First-principles data

| crystal | space group | system | method | result | experimental value |
|---|---|---|---|---|---|
| GaAl$_{5}$P$_{3}$As$_{3}$ | Pmm2 | - | DFT (PBEsol) | longitudinal wave velocity of the polycrystalline aggregate 6.397 km s⁻¹; isotropic aggregate V$_{S}$ 3.599 km s⁻¹; Debye temperature derived from elastic moduli 428.0 K | - |
| In5N2PAs2 | R3m | +2.4% biaxial strain in the (0001) plane | PET-OMAD-S (machine-learned potential) | average volume per atom 22.9 Å3/atom | - |
| LiZn$_{2}$GaCd | I$\bar{4}$m2 | - | DFT (PBEsol) | average volume per atom 19.0 Å3/atom | - |
| ScNbO$_{4}$ | P2/c | keeping the AlNbO$_{4}$ lattice | DFT (PBEsol) | calculated electronic band gap 3.30 eV | ScNbO4 (P2/c): optical gap 4.8 eV (from a fit with excitons, not a Tauc plot, at room temperature, by diffuse reflectance, on a powder) |
| K$_{2}$MgGeSe$_{3}$S | Cm | - | vdW-DF2 | E$_{form}$ -1.15 eV per atom | - |
| BaSr$_{2}$TiSn$_{2}$O$_{9}$ | P3m1 | - | DFT (PBEsol) | average volume per atom 13.1 Å3/atom | - |
| Hg$_{2}$PtCu$_{3}$ | P$\bar{3}$m1 | - | HSE06 hybrid DFT | calculated electronic band gap 0.00 eV | - |
| Be4Se3O | P-43m | -1% uniaxial strain along [110] | DFT-LDA | lowest ω$_{opt}$(Γ) (< 0 if imaginary) 145.8 cm⁻¹; average electronic part of the relative permittivity 6.183; zero-frequency electronic refractive index (directional average) 2.487 | - |
| AgAlTe$_{2}$ | I$\bar{4}$2d | - | HSE06 hybrid DFT | calculated min. direct gap 2.054 eV | band gap 2.27 eV (300 K, room-temperature measurement quoted from Tell et al.) |
| Ge$_{3}$Si | Pmma | biaxially strained by +3% in the (010) plane | DFT-LDA | calculated electronic band gap 0.00 eV | - |
| Sc$_{2}$NiAg | P4/mmm | - | WC | calculated electronic band gap 0.00 eV | - |
| SrCaPI | R3m | - | DFT (PBEsol) | CBM effective mass 0.43 m_e | - |